Computed values

Th2As2N (Cmcm, No. 63) by r2SCAN meta-GGA → density 9.05 g/cm³, energy above competing phases 210 meV/atom, cohesive energy 5.91 eV/atom, states at Fermi level 0.35 per eV per atom
Hf4Ga2C3 (R-3m, No. 166) by r2SCAN meta-GGA → magnetic moment 0.0 μB/atom
ReOs (Pmma), (011) surface by DFT (PBE) → work function 4.8 eV
melilite-type Sr2MgSi2O7 by an estimate of Ce³⁺'s light (PBEsol ΔSCF and a learned potential's force constants, scaled to measurement) → estimated energy of Ce³⁺'s 5d-4f emission 3.46 eV
Ba2Ir2BBr2 (I4/mmm, No. 139) by r²SCAN+rVV10 → volume 25 Å³/atom
Pd3Tl (R-3m, No. 166) by r2SCAN meta-GGA → volume 17 Å³/atom [observed: Pd3Tl (I4/mmm): volume = 16.11 Å³/atom (diffraction)]
(100)-oriented orthorhombic GeS surface, against: water by HSE06, with the vacuum from r²SCAN+rVV10 → ionisation energy by HSE06 5.11 eV, electron affinity by HSE06 3.40 eV [observed: GeS (Pnma): electron affinity = 4.11 eV (photoemission ionisation energy minus band gap); GeS (orthorhombic layered, Pnma): ionisation energy = 5.74 eV (XPS)]
Ca2ScNbO6 (R3, No. 146), element: O, temperature: 1200, vacancies: 2 by PET-MAD, by classical dynamics (remark: an upper limit) → log10 of O's tracer diffusion coefficient (or its upper limit) at 1200 K with 2% of its sites empty, in dynamics under a universal potential -6.34 cm²/s, log10 of O's ionic conductivity (or its upper limit) at 1200 K with 2% of its sites empty, in dynamics under a universal potential -1.17 S/cm